Simulation summary

Calculations on nickel monosulfide (NiS) in Fm-3m with WC yield a N(E_F) of 0.646 states/eV per atom and a mean magnitude of the group velocity on the Fermi surface of 6.989 10⁵ m/s.

With PET-MAD-S 1.6 (machine-learned potential), we obtain for RuZr₂NbN₄ in Cmmm (remark: without LO-TO splitting) a top zone-centre optical mode of 563 cm-1.

Calculations on disilver trioxide (Ag₂O₃) in Fdd2 ([001] axis strained by +2.4%, remaining dimensions unchanged) with DFT (PBE) yield a calculated bandgap energy of 0.34 eV.

With PBE+U, we obtain for CsMnF₄ in P4/n an a-axis lattice constant of 8.113 Å and a cell length c of 6.476 Å. As measured, it has a = 7.944 Å (tetragonal, 298 K, X-ray diffraction).

With DFT (PBE), we obtain for Mg₂CdZnO₄ in P3m1 (ordered P3m1 structure with 10% unlike-atom pairs) a volumetric mass density of 4.507 g/cm3, a mean distance to the closest neighbouring atom of 2.015 Å, an a-axis lattice constant of 3.363 Å and a cell length c of 21.84 Å.

Calculations on Ti₂CS in P6₃/mmc (at 2 gigapascals) with DFT-LDA yield an electronic DOS in a window of about ±0.2 eV centered on the Fermi energy of 0.241 states/eV per atom.

With DFT (PBE), we obtain for Ni₃Sn₄ in C2/m (-1% strain applied along the [010] axis) a distance from Ni to its farthest first-shell neighbor of 2.801 Å and an average strain perpendicular to the loading direction of 0.356 %.

With LAK, we obtain for HfSnSi₂O₈ in Immm a formation enthalpy of -2.74 eV/atom.

Calculations on FeMoPBi in P3m1 (sheared by +1.12% between the [0001] and [1-100] axes) with DFT (PBE) yield a net spin moment of 0.32 μB/atom.

Calculations on lanthanum scandium oxide (LaScO₃) in P3m1 with DFT (PBEsol) yield a mean atomic volume of 13.6 Å3/atom. In the lab, LaScO3 (Pnma) shows a volume of 13.31 Å³/atom (diffraction).

Calculations on ordered Ge₀.₁₂₅Si₀.₈₇₅ in Amm2 with GFN1-xTB (tight binding) yield a mean atomic volume of 22.3 Å3/atom.

With EAM (force field), we obtain for WNi in R-3m a minimum optical phonon frequency ω_min at the Γ point (imaginary modes negative) of 101.7 cm-1.

Calculations on WSSe in R3m with PET-OMAD-S (machine-learned potential) (remark: doubtful: it includes the strain energy of another functional's geometry) yield a formation enthalpy of -0.74 eV/atom.

With MACE-MPA-0 (machine-learned potential), we obtain for ZrPtSSe₃ in P3m1 (remark: doubtful: it includes the strain energy of another functional's geometry) a formation enthalpy of -0.89 eV/atom.

With PBE+D3(BJ), we obtain for CdMnAsCl in P3m1 (at the lattice parameters of CdZnAsCl) a mean distance to the closest neighbouring atom of 2.516 Å and a first-shell ⟨d⟩ at the Mn site of 2.435 Å.

With DFT (PBE), we obtain for Nb₃TiSe₈ in C2/m a mean distance between the selenium site and the 3 closest atoms of 2.583 Å.